Computed values

Within PBE0@PBE, MoSeTe in No. 156 is found to have a calculated Eg of 1.25 eV.

tetragonal SnO was studied in PBE+D2, where its calculated Eg equals 0.00 eV. In experiments on SnO (P4/nmm), the band gap is 0.7 eV (indirect, optical absorption).

TiMo2Si6 in No. 21 was studied in AM05, where its calculated Eg equals 0.00 eV.

Within PBE0@PBE, GeBiSb3Te7 in No. 156 (uniaxial strain ε = -1.6% along [1-100]) (remark: doubtful: the step to a band edge, which was taken from another method's bands, may not hold here) is found to have a calculated Eg of 0.76 eV.

Within DFT-LDA, AlNi in P4/mmm (on the lattice of AlCu) is found to have a calculated Eg of 0.00 eV. In experiments on unstrained AlNi (CsCl structure, Pm-3m), the band gap is 0 eV (metallic, no gap).

Within LDA (VWN), TiAl5 in No. 12 is found to have a calculated Eg of 0.00 eV.

Within SCAN, Hf2Nb in No. 164 is found to have a calculated Eg of 0.00 eV.

Within rVV10, SiSCl2 in No. 12 is found to have a calculated Eg of 0.00 eV.

Within r²SCAN, HgBi2TiO6 in No. 99 (under 4 GPa pressure) is found to have a calculated Eg of 2.23 eV.

CuInTe2 in R3m (+0.8% biaxial strain in the (0001) plane) was studied in GGA-PBEsol, where its calculated Eg equals 0.00 eV. Experiment gives unstrained CuInTe2 (I-42d) a band gap of 1.06 eV.

ordered Al0.5In0.5N in No. 123 was studied in WC, where its calculated Eg equals 1.24 eV. When Al0.5In0.5N (alloy, wurtzite, P63mc) is measured, the optical gap is 2.56 eV (film, sputtered on sapphire, degenerate n-type 10^20-10^21 cm-3, Burstein-Moss shifted).

Within HSE, Mg2ZnO3 in No. 164 (uniaxial strain ε = -1.5% along [0001]) is found to have a calculated Eg of 5.04 eV.

Within HSE06@PBE, ordered Hf0.25Zr0.75O2 in No. 38 (ε_biax = +3% in the (001) plane, all other strains zero) is found to have a calculated Eg of 5.65 eV.

Within PBE0@PBE, a 2D sheet of Bi2Te3 (biaxially strained in plane by +0.5%) is found to have a calculated Eg of 1.97 eV.

Within HSE, Sn2HfS5Se in No. 156 is found to have a calculated Eg of 1.37 eV.

Within GGA-PBE, InAs (biaxial ε∥ = +2%, (001) plane) is found to have a calculated Eg of 0.00 eV. In experiments on unstrained InAs (zinc blende, F-43m), the band gap is 0.36 eV.

Within HSE06@PBE, MgSnO3 in No. 12 (fixed CdSnO3 cell) is found to have a calculated Eg of 2.55 eV. Experiment gives MgSnO3 (phase not stated) an optical gap of 3.38 eV (film, direct allowed, spray-deposited from 1:1 Mg:Sn solution, annealed at 500 C, Tauc plot).

Within vdW-DF-C09, Ti3TaAl8 in No. 44 (biaxial ε∥ = -2%, (010) plane) is found to have a calculated Eg of 0.00 eV.

ordered PbZr0.5Ti0.5O3 in No. 107 was studied in PBEsol0, where its calculated Eg equals 3.99 eV.

Within HSE06@PBE, MgCdAs2O7 in C2 (on the lattice of MgZnAs2O7) is found to have a calculated Eg of 4.11 eV.

ordered Ge0.5Si0.5O2 in No. 82 (ε_biax = +2.25% in the (001) plane, all other strains zero) was studied in HSE06@PBE, where its calculated Eg equals 6.41 eV.

BeGeSb2 in No. 156 was studied in PBE+D3(BJ), where its calculated Eg equals 0.00 eV.

Within PBE+D3, In4Al4As7Sb in Pm is found to have a calculated Eg of 0.27 eV.

Within GW (G0W0@PBE), ordered Sc0.5In0.5N in No. 156 (under 5 GPa pressure) is found to have a calculated Eg of 2.31 eV.